Simulation summary

DFT (r2SCAN) run on KLaZrRuO6 [#216] finished: net magnetic moment μ = 0.20 μ_B/atom
DFT-PBEsol run on alpha-germanium nitride, +1% (10-10) biaxial strain finished: cell volume per atom = 12.6 Å³/atom
PET-OMat-S (machine-learned potential) run on rubidium manganese selenide Rb2MnSe2 [#72], +2.4% (100) biaxial strain finished: energy difference ΔE with respect to the unstrained lattice = 3.867 meV per atom, direction-averaged in-plane stress σip (positive for tension) = 0.734 GPa
PBE0@PBE run on LiBiO3 [R-3c], at 7.5 GPa finished: calculated smallest valence-to-conduction band gap at the same k-point = 2.859 eV [measured: LiBiO3 (Pccn) at ambient pressure: optical gap 1.8 eV (diffuse reflectance)]
GFN1-xTB (tight binding) run on titanium vanadium carbide TiVC2 [#227] finished: polycrystalline shear modulus in the Voigt-Reuss-Hill approximation = 128.1 GPa, Young's modulus (Voigt–Reuss–Hill average) = 327.7 GPa, highest Γ-point phonon frequency of the simulation cell = 581.1 1/cm, energy relative to the ordered R-3m structure = -9.472 meV per atom, ν (Hill average) = 0.279, longitudinal wave velocity of the polycrystalline aggregate = 8.628 km s⁻¹
r2SCAN+D3(BJ) run on CuI (copper iodide) [#156], +1% (0001) biaxial strain finished: cell volume per atom = 26.5 Å³/atom [measured: unstrained CuI (F-43m): volume 27.74 Å³/atom (diffraction)]
PBE+D3(BJ) run on chalcopyrite zinc germanium arsenide, ε_[001] = -2%, uniaxial finished: cell volume per atom = 22.4 Å³/atom [measured: unstrained ZnGeAs2 (I-42d): volume 22.40 Å³/atom (diffraction)]
DFT (LDA) run on Ni (nickel), +1.5% (111) biaxial strain finished: net magnetic moment μ = 0.61 μ_B/atom [measured: unstrained Ni (fcc, Fm-3m): saturation moment per atom 0.606 μB (0 K)]
DFT-PBE run on ScSb (scandium antimonide) [#225], lattice parameters set to ScBi values finished: B0 = 49 GPa [measured: ScSb (Fm-3m): bulk modulus 58 GPa (powder, synchrotron X-ray diffraction under pressure)]
WC run on strontium copper germanide SrCu2Ge2 [#139] finished: electronic DOS in a window of about ±0.2 eV centered on the Fermi energy = 0.316 states/eV per atom
AM05 run on LaLiH2F2 [#160], 8 GPa finished: calculated smallest valence-to-conduction band gap at the same k-point = 2.698 eV
DFT-PBEsol run on RuW7 [Im-3m], +1.6% uniaxial strain along [111], other dimensions held finished: ⟨dNN⟩ = 2.723 angstrom, shortest W–neighbor distance in the first coordination shell = 2.723 angstrom, maximum first-shell W–neighbour separation r_max = 2.761 angstrom
SevenNet-0 (machine-learned potential) run on NaLaTi2O6 [I-42m], +1.5% shear strain between [110] and [001] finished: energy difference ΔE with respect to the unstrained lattice = -1.919 meV per atom, shear stress = 1.015 GPa
rVV10 run on CdSb4Te7 [P-3m1] finished: cell volume per atom = 33.3 Å³/atom
DFT-PBEsol run on brunogeierite (GeFe2O4), 3 GPa finished: net magnetic moment μ = 1.14 μ_B/atom
revPBE run on Zr2CO [R-3m], at 7.5 GPa finished: electronic DOS in a window of about ±0.2 eV centered on the Fermi energy = 0.287 states/eV per atom, Fermi velocity averaged over the Fermi surface = 7.062 10⁵ m/s
PBE+D3(BJ) run on ordered ZrS1.6Se0.4 [#164], lattice parameters set to Sn5S8Se2 values finished: effective mass of electrons = 0.65 m_0
LAK run on tin zirconium hafnium oxide Sn2ZrHfO6 [#25] finished: cell volume per atom = 14.7 Å³/atom
DFT-PBE run on ZrHfSe4 [Cmmm] finished: formation enthalpy = -1.20 eV/atom
DFT-PBE run on strontium copper titanium oxide SrCuTiO4 [#107] (remark: doubtful) finished: electronic DOS in a window of about ±0.2 eV centered on the Fermi energy = 0.090 states/eV per atom
r2SCAN+D3(BJ) run on Si2O3H2 [R-3] finished: unit-cell edge length a = 8.863 angstrom, c = 14.76 angstrom, calculated density = 2.108 g/cc, ⟨dNN⟩ = 1.526 angstrom [measured: a = 9.131, c = 15.357 Å (diffraction), density 1.88 g/cm³ (293 K)]
DFT-PBEsol run on Fe-Co-Pt compound Fe3Co2Pt [#123] finished: electronic DOS in a window of about ±0.2 eV centered on the Fermi energy = 0.689 states/eV per atom, spin polarization P close to the Fermi level = -53.85 %, maximum site-projected spin moment = 2.802 Bohr magnetons
DFT (LDA) run on Sn3Ge2SiN8 [#6] (remark: doubtful: it includes the strain energy of another functional's geometry) finished: formation enthalpy = -0.26 eV/atom
PET-OMAD-S (machine-learned potential) run on zirconium niobium molybdenum nitride ZrNb3Mo2N6 [#156], +2.4% (0001) biaxial strain finished: energy difference ΔE with respect to the unstrained lattice = 19.77 meV per atom, direction-averaged in-plane stress σip (positive for tension) = 11.89 GPa